Within PBE+U, TiV3Li3O8 (space group P21/c) is found to have a total magnetic moment per atom of 0.00 μB/atom.
Within DFT-PBE, Zn4MnBe8 (space group I4/mmm) is found to have a total magnetic moment per atom of 0.19 μB/atom.
Within DFT-PBE, MnPS3 (space group C2/m) (applied [010]–[100] shear of +5.4%) is found to have a total magnetic moment per atom of 0.00 μB/atom.
Within DFT-PBE, YVO3 (space group Imma) (-2% uniaxial strain along [010]) is found to have a total magnetic moment per atom of 0.40 μB/atom.
FeMnSe2 (space group P-3m1) was studied in DFT-PBE, where its total magnetic moment per atom equals 1.25 μB/atom.
Within PBE+U, Ni3Na2RbF9 (space group P63/mmc) is found to have a total magnetic moment per atom of 0.00 μB/atom.
MnTe (space group P63/mmc) was studied in TPSS, where its total magnetic moment per atom equals 0.00 μB/atom.
Within PBE+rVV10L, VSnSe4 (space group P2/m) is found to have a total magnetic moment per atom of 0.00 μB/atom.
A freestanding sheet of CrAsSe4 (biaxially strained in plane by -3%) was studied in HSEsol (remark: doubtful: the k-mesh, or the interpolation on it, may be too coarse), where its total magnetic moment per atom equals 0.43 μB/atom.
Within PW91, cubic MoC (in the NbC lattice) is found to have a total magnetic moment per atom of 0.00 μB/atom.
Pt5CoPdMn (space group Pmm2) (in the MnPdCoNi5 lattice) was studied in DFT-PBE, where its total magnetic moment per atom equals 0.47 μB/atom.
Within DFT-PBEsol, RhMnLiO4 (space group Imma) is found to have a total magnetic moment per atom of 0.43 μB/atom.
Within rSCAN, cubic perovskite CoSrO3 (-2% (001) biaxial strain) is found to have a total magnetic moment per atom of 0.53 μB/atom. Experiment gives unstrained CoSrO3 (cubic perovskite, Pm-3m) a saturation moment per atom of 0.5 μB.
Within DFT (r2SCAN), a freestanding sheet of NiI2 is found to have a total magnetic moment per atom of 0.67 μB/atom.
CrSBr (space group Pmmn) (spins alternating (010) planes) was studied in DFT (LDA), where its total magnetic moment per atom equals 0.00 μB/atom. Experiment gives CrSBr (orthorhombic layered van der Waals, Pmmn) a saturation moment per atom of 0.9167 μB (single crystal, in a saturating field, magnetization).
VTi2S2Se4 (space group P3m1) (under uniaxial strain of -0.75% in the [1-100] direction) was studied in DFT (LDA), where its total magnetic moment per atom equals 0.09 μB/atom.
NiFeO2 (space group C2/m) (under uniaxial strain of +1% in the [010] direction) was studied in DFT (LDA), where its total magnetic moment per atom equals 0.00 μB/atom.
GaFe3Mn3Ge (space group P4mm) (biaxially strained by +2.25% in the (001) plane, cell otherwise fixed) was studied in DFT (r2SCAN), where its total magnetic moment per atom equals 2.06 μB/atom.
Mn2ZnSe4 (space group Fd-3m) was studied in PW91, where its total magnetic moment per atom equals 1.13 μB/atom.
Within DFT-PBE, Co3FeCr3B7 (space group Cmcm) is found to have a total magnetic moment per atom of 0.18 μB/atom.
MnCdSeTe (space group R3m) (alternating spin-up and spin-down (10-11) planes) was studied in DFT-PBEsol, where its total magnetic moment per atom equals 0.00 μB/atom.
NbVO4 (space group Cmmm) was studied in DFT-PBE, where its total magnetic moment per atom equals 0.30 μB/atom.
Fe3Mn3Ge2 (space group P-6m2) (uniaxial [0001] strain of -4.5%, laterally clamped) was studied in DFT-PBEsol, where its total magnetic moment per atom equals 1.21 μB/atom.
PtCo10Fe3 (space group P3m1) was studied in DFT (r2SCAN), where its total magnetic moment per atom equals 1.83 μB/atom.